Calculated properties

ordered Cd₀.₅Mg₀.₅S₀.₂₅Se₀.₇₅ (space group P3m1, #156)
functional: r²SCAN
volume: 26.7 Å³ per atom

AsCa₃F₃ (space group P2₁/m, #11)
functional: LDA
volume: 20.3 Å³ per atom

BiIK₂O₆ (space group Fm3̄m, #225)
functional: HSE06
volume: 14.6 Å³ per atom

Co₂CuTi₃ (space group P4/mmm, #123)
functional: PBEsol
volume: 13.1 Å³ per atom

AgPtZr₆ (space group Pm3̄, #200)
functional: MACE-MPA-0 (machine-learned potential)
volume: 20.7 Å³ per atom

AlLaTe₂ (space group Pm, #6)
functional: PET-OMat-S (machine-learned potential)
volume: 29.5 Å³ per atom

rock-salt GaN (space group Fm3̄m, #225), (111) biaxial strain, ε = -1%
functional: HSE06
volume: 9.2 Å³ per atom
observed: unstrained GaN (P63mc): volume 11.52 Å³/atom (diffraction)

Hf₂MgSn (space group P4/mmm, #123)
functional: rMS-RPBEl
volume: 21.1 Å³ per atom

CCoN₂ (space group P6₃/mmc, #194), (0001) biaxial strain, ε = -1%
functional: PET-OMAD-S (machine-learned potential)
volume: 8.4 Å³ per atom

AlCu₆Mg (space group Fm3̄m, #225)
functional: r²SCAN+D3(BJ)-ATM+SOC
volume: 12.3 Å³ per atom

InAuNiSn (space group P3m1)
functional: r²SCAN+rVV10
volume: 19.3 Å³ per atom

Ga₅IrSc₃ (space group P6̄2m, #189)
functional: r²SCAN+SOC
volume: 17.4 Å³ per atom

Ge₂LaTiZn (space group I4̄m2, #119)
functional: PBEsol
volume: 19.6 Å³ per atom

BrHfI₅K₂ (space group I4mm, #107)
functional: PBEsol
volume: 39.5 Å³ per atom

Zn6SeSTe4 (space group I222)
functional: HSE06
volume: 23.8 Å³ per atom

B2 CoFe (space group Pm3̄m, #221), (110) biaxial strain, ε = -1.2%
functional: MACE-MPA-0 (machine-learned potential)
volume: 11.5 Å³ per atom
observed: unstrained CoFe (Pm-3m): volume 11.66 Å³/atom (diffraction)

Co₄Ni₅ (space group I4/mmm, #139)
functional: PBEsol
volume: 10.4 Å³ per atom

CdLi₂S₃SeSn (space group Cm, #8)
functional: PBEsol
volume: 23.0 Å³ per atom

In4BiSb3 (space group I4mm)
functional: HSE06
volume: 29.5 Å³ per atom

Al₂AsGaP₂ (space group I4̄m2, #119)
functional: r²SCAN+D3(BJ)
volume: 21.1 Å³ per atom

MgCd3SeSTe2 (space group Pm)
functional: HSE06
volume: 30.5 Å³ per atom

Ag₂S₃SnTeZn (space group Cm, #8)
functional: PBEsol
volume: 24.1 Å³ per atom

Hf2Ta3NbC4 (space group C2)
functional: r²SCAN
volume: 13.7 Å³ per atom

K2SrCdNiS4 (space group Cm)
functional: MACE-MPA-0 (machine-learned potential)
volume: 27.1 Å³ per atom